DFT results

Compound	Space group	Case	Theory	Result
trigonal Zn17CoW18N36 (zinc cobalt tungsten nitride)	P-3m1	-	DFT-r2SCAN	rigidity modulus 120 GPa; Young's modulus of elasticity 317 GPa
trigonal Pt2Bi3Te (platinum bismuth telluride)	P-3m1	-	r2SCAN+D4	D_calc 11.92 g/cm³; energy relative to competing phases 22 meV/atom; total DOS at the Fermi energy 0.43 per eV per atom
rhombohedral LuSc(BO3)2	R-3	-	DFT-r2SCAN	rigidity modulus 77 GPa; Young's modulus of elasticity 201 GPa
tetragonal intermetallic FeCo4	I4/m	isolated Nb solute atom	DFT-r2SCAN	dilute heat of solution of Nb 0.71 eV; enthalpy of dissolution per Nb atom at saturation 0.96 eV; misfit volume of Nb 7.4 Å3
orthorhombic intermetallic Cu9Ag	Pmmm	(015) face	DFT-r2SCAN	work function 4.79 eV
trigonal Sr4Ta2O9 (strontium tantalum oxide)	P-3c1	-	an estimate of Ce³⁺'s light (PBEsol ΔSCF and a learned potential's force constants, scaled to measurement)	estimated Ce³⁺ 5d→4f emission energy 2.55 eV
wollastonite-1A (CaSiO3)	-	-	DFT-r2SCAN	elongation of the equilibrium crystal shape 1.14; Wulff shape flatness 1.58; dominant facet family's share of the equilibrium crystal shape (ECS) area 32 %; surface energy weighted by Wulff facet area fractions 1.05 J/m²; formation energy of a 5 nm nanoparticle -3.156 eV atom⁻¹; Wulff crystal sphericity 0.868
HgGaSbTe	Pmn21	-	DFT-r2SCAN	E_form -0.23 eV atom⁻¹